r2SCAN+rVV10, harmonic run on orthorhombic YKGeS3 (Pnma) finished: r2SCAN frequency of the lowest optical mode at Γ (negative values denote imaginary frequencies) = 24 cm⁻¹, highest zone-centre mode frequency from r²SCAN, neglecting LO–TO splitting = 314 cm⁻¹, lowest cell-doubling phonon frequency (r2SCAN, negative if imaginary) = 15 cm⁻¹, largest-magnitude imaginary frequency in the r2SCAN phonon spectrum (shown as negative, 0 if none) = 0 cm⁻¹, maximum phonon frequency (r2SCAN) = 325 cm⁻¹, first moment of the normalized r2SCAN phonon density of states = 176 cm⁻¹
r2SCAN, harmonic run on Nb2O3 (P4/mmm) finished: r2SCAN frequency of the lowest optical mode at Γ (negative values denote imaginary frequencies) = -260 cm⁻¹, highest zone-centre mode frequency from r²SCAN, neglecting LO–TO splitting = 639 cm⁻¹, lowest cell-doubling phonon frequency (r2SCAN, negative if imaginary) = -287 cm⁻¹, largest-magnitude imaginary frequency in the r2SCAN phonon spectrum (shown as negative, 0 if none) = -287 cm⁻¹, maximum phonon frequency (r2SCAN) = 720 cm⁻¹
r2SCAN, harmonic run on KTiON (Pca21) finished: r2SCAN frequency of the lowest optical mode at Γ (negative values denote imaginary frequencies) = 47 cm⁻¹, highest zone-centre mode frequency from r²SCAN, neglecting LO–TO splitting = 968 cm⁻¹, lowest cell-doubling phonon frequency (r2SCAN, negative if imaginary) = 35 cm⁻¹, largest-magnitude imaginary frequency in the r2SCAN phonon spectrum (shown as negative, 0 if none) = 0 cm⁻¹, maximum phonon frequency (r2SCAN) = 974 cm⁻¹, first moment of the normalized r2SCAN phonon density of states = 333 cm⁻¹
harmonic phonons (r2SCAN, with PBEsol+U's Born charges) run on triclinic Pd8CuSr7F48 (P-1) finished: r2SCAN frequency of the lowest optical mode at Γ (negative values denote imaginary frequencies) = -36 cm⁻¹, highest zone-centre mode frequency from r²SCAN, neglecting LO–TO splitting = 655 cm⁻¹, lowest cell-doubling phonon frequency (r2SCAN, negative if imaginary) = -35 cm⁻¹, largest-magnitude imaginary frequency in the r2SCAN phonon spectrum (shown as negative, 0 if none) = -36 cm⁻¹, maximum phonon frequency (r2SCAN) = 655 cm⁻¹
r2SCAN, harmonic run on trigonal Hf2Sc3RbN6 (P-3m1), element: Rb finished: r2SCAN frequency of the lowest optical mode at Γ (negative values denote imaginary frequencies) = 50 cm⁻¹, highest zone-centre mode frequency from r²SCAN, neglecting LO–TO splitting = 657 cm⁻¹, lowest cell-doubling phonon frequency (r2SCAN, negative if imaginary) = 26 cm⁻¹, largest-magnitude imaginary frequency in the r2SCAN phonon spectrum (shown as negative, 0 if none) = 0 cm⁻¹, maximum phonon frequency (r2SCAN) = 679 cm⁻¹, first moment of the normalized r2SCAN phonon density of states = 348 cm⁻¹
r2SCAN, harmonic run on monoclinic bismuth niobate (BiNbO4) (C2/c) finished: r2SCAN frequency of the lowest optical mode at Γ (negative values denote imaginary frequencies) = 68 cm⁻¹, highest zone-centre mode frequency from r²SCAN, neglecting LO–TO splitting = 759 cm⁻¹, lowest cell-doubling phonon frequency (r2SCAN, negative if imaginary) = 40 cm⁻¹, largest-magnitude imaginary frequency in the r2SCAN phonon spectrum (shown as negative, 0 if none) = 0 cm⁻¹, maximum phonon frequency (r2SCAN) = 791 cm⁻¹, first moment of the normalized r2SCAN phonon density of states = 321 cm⁻¹; vs observed: BiNbO4 (Pnna): highest zone-centre phonon 894 cm⁻¹ (powder, Raman scattering at room temperature)
r2SCAN, harmonic run on rhombohedral hafnium oxide (HfO2) (R-3) finished: r2SCAN frequency of the lowest optical mode at Γ (negative values denote imaginary frequencies) = 94 cm⁻¹, highest zone-centre mode frequency from r²SCAN, neglecting LO–TO splitting = 752 cm⁻¹, lowest cell-doubling phonon frequency (r2SCAN, negative if imaginary) = 50 cm⁻¹, largest-magnitude imaginary frequency in the r2SCAN phonon spectrum (shown as negative, 0 if none) = 0 cm⁻¹, maximum phonon frequency (r2SCAN) = 767 cm⁻¹, first moment of the normalized r2SCAN phonon density of states = 361 cm⁻¹; vs observed: HfO2 (P21/c): highest zone-centre phonon 773 cm⁻¹ (Raman scattering)
r2SCAN, harmonic run on rock salt molybdenum monocarbide finished: r2SCAN frequency of the lowest optical mode at Γ (negative values denote imaginary frequencies) = 356 cm⁻¹, highest zone-centre mode frequency from r²SCAN, neglecting LO–TO splitting = 356 cm⁻¹, lowest cell-doubling phonon frequency (r2SCAN, negative if imaginary) = -133 cm⁻¹, largest-magnitude imaginary frequency in the r2SCAN phonon spectrum (shown as negative, 0 if none) = -133 cm⁻¹, maximum phonon frequency (r2SCAN) = 684 cm⁻¹
r2SCAN, harmonic run on monoclinic HfY2S5 (C2/m) finished: r2SCAN frequency of the lowest optical mode at Γ (negative values denote imaginary frequencies) = 68 cm⁻¹, highest zone-centre mode frequency from r²SCAN, neglecting LO–TO splitting = 356 cm⁻¹, lowest cell-doubling phonon frequency (r2SCAN, negative if imaginary) = 22 cm⁻¹, largest-magnitude imaginary frequency in the r2SCAN phonon spectrum (shown as negative, 0 if none) = 0 cm⁻¹, maximum phonon frequency (r2SCAN) = 368 cm⁻¹, first moment of the normalized r2SCAN phonon density of states = 200 cm⁻¹
r2SCAN+rVV10, harmonic run on tetragonal Bi2Sr4O (I4mm) finished: r2SCAN frequency of the lowest optical mode at Γ (negative values denote imaginary frequencies) = 55 cm⁻¹, highest zone-centre mode frequency from r²SCAN, neglecting LO–TO splitting = 287 cm⁻¹, lowest cell-doubling phonon frequency (r2SCAN, negative if imaginary) = 28 cm⁻¹, largest-magnitude imaginary frequency in the r2SCAN phonon spectrum (shown as negative, 0 if none) = 0 cm⁻¹, maximum phonon frequency (r2SCAN) = 384 cm⁻¹, first moment of the normalized r2SCAN phonon density of states = 121 cm⁻¹
r2SCAN+rVV10, harmonic run on orthorhombic GeTeSe (I212121) finished: r2SCAN frequency of the lowest optical mode at Γ (negative values denote imaginary frequencies) = 33 cm⁻¹, highest zone-centre mode frequency from r²SCAN, neglecting LO–TO splitting = 279 cm⁻¹, lowest cell-doubling phonon frequency (r2SCAN, negative if imaginary) = 23 cm⁻¹, largest-magnitude imaginary frequency in the r2SCAN phonon spectrum (shown as negative, 0 if none) = 0 cm⁻¹, maximum phonon frequency (r2SCAN) = 298 cm⁻¹, first moment of the normalized r2SCAN phonon density of states = 139 cm⁻¹
harmonic phonons (r2SCAN, with PBEsol+U's Born charges) run on Li31MnO8SeCl15 (P4mm) finished: r2SCAN frequency of the lowest optical mode at Γ (negative values denote imaginary frequencies) = -47 cm⁻¹, highest zone-centre mode frequency from r²SCAN, neglecting LO–TO splitting = 657 cm⁻¹, lowest cell-doubling phonon frequency (r2SCAN, negative if imaginary) = -47 cm⁻¹, largest-magnitude imaginary frequency in the r2SCAN phonon spectrum (shown as negative, 0 if none) = -47 cm⁻¹, maximum phonon frequency (r2SCAN) = 657 cm⁻¹
r2SCAN, harmonic run on KNiCu5AlAs2 (R3m) finished: r2SCAN frequency of the lowest optical mode at Γ (negative values denote imaginary frequencies) = 55 cm⁻¹, highest zone-centre mode frequency from r²SCAN, neglecting LO–TO splitting = 312 cm⁻¹, lowest cell-doubling phonon frequency (r2SCAN, negative if imaginary) = -13 cm⁻¹, largest-magnitude imaginary frequency in the r2SCAN phonon spectrum (shown as negative, 0 if none) = -13 cm⁻¹, maximum phonon frequency (r2SCAN) = 319 cm⁻¹
r2SCAN+rVV10, harmonic run on tetragonal Ta2Se (P4/nmm) finished: r2SCAN frequency of the lowest optical mode at Γ (negative values denote imaginary frequencies) = 43 cm⁻¹, highest zone-centre mode frequency from r²SCAN, neglecting LO–TO splitting = 217 cm⁻¹, lowest cell-doubling phonon frequency (r2SCAN, negative if imaginary) = 18 cm⁻¹, largest-magnitude imaginary frequency in the r2SCAN phonon spectrum (shown as negative, 0 if none) = 0 cm⁻¹, maximum phonon frequency (r2SCAN) = 217 cm⁻¹, first moment of the normalized r2SCAN phonon density of states = 145 cm⁻¹
r2SCAN+rVV10, harmonic run on rhombohedral CoY (R-3m) finished: r2SCAN frequency of the lowest optical mode at Γ (negative values denote imaginary frequencies) = 98 cm⁻¹, highest zone-centre mode frequency from r²SCAN, neglecting LO–TO splitting = 320 cm⁻¹, lowest cell-doubling phonon frequency (r2SCAN, negative if imaginary) = 34 cm⁻¹, largest-magnitude imaginary frequency in the r2SCAN phonon spectrum (shown as negative, 0 if none) = 0 cm⁻¹, maximum phonon frequency (r2SCAN) = 320 cm⁻¹, first moment of the normalized r2SCAN phonon density of states = 156 cm⁻¹
r2SCAN+rVV10, harmonic run on trigonal In25Se24 (P-31m) finished: r2SCAN frequency of the lowest optical mode at Γ (negative values denote imaginary frequencies) = 17 cm⁻¹, highest zone-centre mode frequency from r²SCAN, neglecting LO–TO splitting = 234 cm⁻¹, lowest cell-doubling phonon frequency (r2SCAN, negative if imaginary) = 10 cm⁻¹, largest-magnitude imaginary frequency in the r2SCAN phonon spectrum (shown as negative, 0 if none) = 0 cm⁻¹, maximum phonon frequency (r2SCAN) = 237 cm⁻¹, first moment of the normalized r2SCAN phonon density of states = 124 cm⁻¹
r2SCAN, harmonic run on rhombohedral GdGe26Si26Bi (R3m) finished: r2SCAN frequency of the lowest optical mode at Γ (negative values denote imaginary frequencies) = 55 cm⁻¹, highest zone-centre mode frequency from r²SCAN, neglecting LO–TO splitting = 422 cm⁻¹, largest-magnitude imaginary frequency in the r2SCAN phonon spectrum (shown as negative, 0 if none) = 0 cm⁻¹, maximum phonon frequency (r2SCAN) = 422 cm⁻¹, first moment of the normalized r2SCAN phonon density of states = 250 cm⁻¹, r2SCAN ratio of the top to the bottom of the first phonon gap (1 if gapless) = 1.25
r2SCAN, harmonic run on hexagonal Ga2La (P6/mmm) finished: r2SCAN frequency of the lowest optical mode at Γ (negative values denote imaginary frequencies) = 60 cm⁻¹, highest zone-centre mode frequency from r²SCAN, neglecting LO–TO splitting = 246 cm⁻¹, lowest cell-doubling phonon frequency (r2SCAN, negative if imaginary) = 36 cm⁻¹, largest-magnitude imaginary frequency in the r2SCAN phonon spectrum (shown as negative, 0 if none) = 0 cm⁻¹, maximum phonon frequency (r2SCAN) = 247 cm⁻¹, first moment of the normalized r2SCAN phonon density of states = 128 cm⁻¹
r2SCAN, harmonic run on tetragonal ordered In0.5Al0.5As (P-4m2) finished: r2SCAN frequency of the lowest optical mode at Γ (negative values denote imaginary frequencies) = 19 cm⁻¹, highest zone-centre mode frequency from r²SCAN, neglecting LO–TO splitting = 373 cm⁻¹, lowest cell-doubling phonon frequency (r2SCAN, negative if imaginary) = 9 cm⁻¹, largest-magnitude imaginary frequency in the r2SCAN phonon spectrum (shown as negative, 0 if none) = 0 cm⁻¹, maximum phonon frequency (r2SCAN) = 379 cm⁻¹, first moment of the normalized r2SCAN phonon density of states = 190 cm⁻¹
r2SCAN+D4, harmonic run on monoclinic Nb4Ti2N3Cl6 (C2/m) finished: r2SCAN frequency of the lowest optical mode at Γ (negative values denote imaginary frequencies) = 129 cm⁻¹, highest zone-centre mode frequency from r²SCAN, neglecting LO–TO splitting = 625 cm⁻¹, lowest cell-doubling phonon frequency (r2SCAN, negative if imaginary) = -58 cm⁻¹, largest-magnitude imaginary frequency in the r2SCAN phonon spectrum (shown as negative, 0 if none) = -58 cm⁻¹, maximum phonon frequency (r2SCAN) = 625 cm⁻¹
r2SCAN, harmonic run on monoclinic Ta8N13 (C2/m) finished: r2SCAN frequency of the lowest optical mode at Γ (negative values denote imaginary frequencies) = -77 cm⁻¹, highest zone-centre mode frequency from r²SCAN, neglecting LO–TO splitting = 876 cm⁻¹, lowest cell-doubling phonon frequency (r2SCAN, negative if imaginary) = -88 cm⁻¹, largest-magnitude imaginary frequency in the r2SCAN phonon spectrum (shown as negative, 0 if none) = -88 cm⁻¹, maximum phonon frequency (r2SCAN) = 919 cm⁻¹
harmonic phonons (r2SCAN, with PBEsol+U's Born charges) run on orthorhombic V7HfGd7SiO32 (I222) finished: r2SCAN frequency of the lowest optical mode at Γ (negative values denote imaginary frequencies) = 50 cm⁻¹, highest zone-centre mode frequency from r²SCAN, neglecting LO–TO splitting = 959 cm⁻¹, lowest cell-doubling phonon frequency (r2SCAN, negative if imaginary) = 36 cm⁻¹, largest-magnitude imaginary frequency in the r2SCAN phonon spectrum (shown as negative, 0 if none) = 0 cm⁻¹, maximum phonon frequency (r2SCAN) = 993 cm⁻¹, first moment of the normalized r2SCAN phonon density of states = 388 cm⁻¹